LDA run on Mg3In (P63/mmc), In_Mg⁰ defect, in the indium-rich limit, using a cell of 24 atoms (remark: doubtful: it includes the strain energy of another functional's geometry) finished: ΔEf = -0.12 eV
HSE06 run on gamma-MnO2 (C2/m), (0 0 1)-oriented surface, 6.0 Å thick film (remark: not the ground state) finished: electron affinity = 6.79 eV; vs experimental value: MnO2 (β, P42/mnm): electron affinity 5.29 eV (pyrolytic, high vacuum after heat treatment)
PBEsol run on ordered GeS0.25Se0.75, 2D form finished: ionization potential = 4.36 eV
HSE06 run on Y3Sb2Te, film with its surfaces parallel to the (10-10) planes, thickness ≈ 11 Å, indexed as {211} in the underlying cubic cell, Sc substituted for the outermost Y finished: DOS within ~0.2 eV of EF = 0.494 states/eV per atom
PBEsol run on Zr2Ta2Rh (I4/mmm) finished: atomic volume = 18.2 A^3/atom
PBEsol run on tetragonal LaVO4 (I41/amd) finished: atomic volume = 15.0 A^3/atom; vs experimental value: LaVO4 (P21/c): volume 13.91 Å³/atom (diffraction)
DD-r2SCANH run on CdZnSe2 (Pmn21), neutral Se vacancy (next to 3 Cd and 1 Zn), 32-atom cell finished: calculated widest band gap in the vicinity of the Fermi level = 2.618 eV, calculated energy gap between occupied and unoccupied states = 2.618 eV; vs experimental value: undoped CdZnSe2 (alloy, F-43m): band gap 2.1 eV (experimental value quoted from Adachi's 2009 compilation)
r²SCAN run on ordered In1.5Al1.5BN4 (Cmm2), Va_N⁰ defect (site 4 of 4), cell size N_atoms = 32 finished: maximum host-atom displacement = 0.546 Å